Q: What does r2SCAN meta-GGA give for WMg<sub>3</sub>N<sub>3</sub> [Cmcm, no. 63] (at T = 600 K)?
A: The frequency below which phonons contribute 50% of κ<sub>L</sub> is 74 cm-1 and the frequency below which phonons contribute 90% of κ<sub>L</sub> is 280 cm-1.

Q: What does r2SCAN meta-GGA give for bismuth indate [Pnma, no. 62] (at T = 300 K)?
A: The 100 × F<sub>cubic</sub>/F<sub>harmonic</sub> at classical thermal displacements is 17, the percent of heat-carrying phonon scattering due to four-phonon processes is 23 and the percentage of κ<sub>lat</sub> carried by phonon coherences is 20.

Q: What does r2SCAN meta-GGA give for chromium monogermanide [P2<sub>1</sub>3, no. 198]?
A: The formation energy is 0.06 eV/atom.

Task: estimate the HSE06+SOC result for BiOSe [I4/mmm, no. 139].
Answer: undoped thermopower S at 600 K with relaxation time inversely proportional to the DOS -713 uV/K and undoped thermopower S at 900 K with relaxation time inversely proportional to the DOS -486 uV/K

Q: What does r2SCAN+SOC give for K2PtAs2 [Cmcm] (remark: The undoped crystal's own electrons and holes change the coefficient by 10 μV/K or more up to 10¹⁸ per cm³ at 300 K, up to 10²⁰ at 600 K and up to 10²⁰ at 900 K, and the second set's often at heavier doping and lower temperature too. Those values hang on the gap, and on giving electrons and holes the same relaxation time. r2SCAN usually makes a gap too narrow. HSE06 gives these bands a gap of 0.86 eV)?
A: The Seebeck coefficient along a at zero doping and T = 300 K is -770 uV/K, the Seebeck coefficient along a at zero doping and T = 600 K is -486 uV/K, the Seebeck coefficient along a at zero doping and T = 900 K is -386 uV/K, the thermopower S (undoped, b direction, 300 K) is -14 uV/K, the thermopower S (undoped, b direction, 600 K) is -30 uV/K and the thermopower S (undoped, b direction, 900 K) is -67 uV/K.

Task: estimate the r2SCAN meta-GGA result for Ru<sub>2</sub>CaP<sub>2</sub> [I4/mmm, no. 139].
Answer: shortest Ru–P bond length 2.32 Å and shortest Ca–P bond length 3.16 Å

Q: What does r2SCAN meta-GGA give for chalcopyrite magnesium silicon phosphide [I-42d, no. 122]?
A: The clamped-ion dielectric permittivity ε(∞) is 7.72, the vibrational part of the static dielectric constant is 2.38, the RI is 2.78, the birefringence Δn is 0.054, the normal-incidence reflectance below the band gap is 0.221 and the electronic polarizability α<sub>e</sub> is 13.8 Å³ per formula unit.
In experiments on it, the electronic permittivity is 7.622 (single crystal, along c, ellipsometry).

Q: What does HSE06+SOC give for holes in BaCu3InS4 [Ama2]?
A: The S (300 K, doping 1e+18 cm⁻³) is 615 uV/K, the S (300 K, doping 1e+19 cm⁻³) is 418 uV/K, the S (300 K, doping 1e+20 cm⁻³) is 226 uV/K and the S (300 K, doping 1e+21 cm⁻³) is 62 uV/K.